First-principles data

Na<sub>5</sub>IO<sub>6</sub> (C2/m, No. 12) | DFT (PBE) | volume 12.9 A^3/atom
SiO2 (I4/m) | r2SCAN meta-GGA | volume 9.4 A^3/atom; vs lab value: SiO2 (P3221): volume = 12.56 Å³/atom (298 K, diffraction)
Na2GeP2S6 (P312) | DD-RSH-CAM with spin-orbit coupling | computed DD-RSH-CAM E<sub>g</sub>(min. direct) − E<sub>g</sub>(fundamental) 0.32 eV
ZnKAs (P6<sub>3</sub>/mmc, No. 194) | r2SCAN meta-GGA | calculated density 3.79 g cm⁻³ | ΔE vs. competing phases -103 meV atom⁻¹ | E<sub>coh</sub> 2.34 eV per atom
YO(OH) (Pmn21) | HSE06 hybrid DFT | E<sub>f</sub> -2.73 eV per atom
FeO<sub>2</sub>H<sub>2</sub>F (Cm, No. 8) | r2SCAN meta-GGA | volume 10.1 A^3/atom
Na2LiGaP2 (P-4m2) | a fit to the RPA's screening (on r²SCAN's bands) | screening wavenumber 1.16 Å⁻¹
lutetium hafnate (Lu<sub>2</sub>Hf<sub>2</sub>O<sub>7</sub>) (P-4m2, No. 115) | r²SCAN+rVV10 | E<sub>f</sub> -3.72 eV per atom
FeZn<sub>3</sub>Se<sub>3</sub>S (Pmm2, No. 25) | HSE06 hybrid DFT | computed minimum direct band gap 2.88 eV
Al<sub>2</sub>La<sub>2</sub>I (P6<sub>3</sub>/mmc, No. 194) | DFT (PBE) | E<sub>coh</sub> 4.13 eV per atom | density of states at the Fermi level 0.41 per eV per atom
Fe<sub>3</sub>Mn<sub>2</sub>F<sub>15</sub> (C2/c, No. 15) | r²SCAN+U | current spin polarization P (maximized over direction) 0.0 % | maximum altermagnetic splitting ΔE<sub>max</sub> 0.00 eV | average altermagnetic spin splitting 0.000 eV | energy gain of the most stable altermagnetic configuration over the lowest non-altermagnetic one -1.8 meV per magnetic atom
YTi2Ge (Cmcm) | DFT (PBE) | magnetic moment per atom 0.05 μB per atom
PbFe2O4 (P6322) | r²SCAN+U | maximum atomic magnetic moment μ<sub>max</sub> 3.60 μ_B | magnetization 0.00 T | energetic preference for ferromagnetism over the lowest-lying alternative ordering -373.3 meV per magnetic atom
LiBaInP2 (P2/m) | DFT (PBE) | volume 25.1 A^3/atom
V<sub>2</sub>Cl<sub>5</sub>F (Fdd2, No. 43) | r²SCAN+U | E<sub>f</sub> -1.76 eV per atom
titanium diboride (TiB<sub>2</sub>) (I4<sub>1</sub>/amd, No. 141) | r2SCAN meta-GGA | calculated density 4.55 g cm⁻³ | E<sub>coh</sub> 6.78 eV per atom | density of states at the Fermi level 0.05 per eV per atom; vs lab value: TiB2 (P6/mmm): density = 4.5 g/cm³ (pore-free); TiB2 (hexagonal, P6/mmm): cohesive energy = 6.53 eV per atom (atomization energy from thermochemical data at 298 K)